Calculated properties

At the revPBE+D3 level, Mn5Si3O12 in Ia-3d, No. 230 (remark: D3 may have made this false) shows a volume of 10.4 A^3/atom. When it is measured, the volume is 10.40 Å³/atom (diffraction).